compound; symmetry; method; average volume per atom [Å³ per atom]; expt.
AuIn2; Fm-3m; GGA-PBEsol; 23.3; volume = 22.91 Å³/atom (diffraction)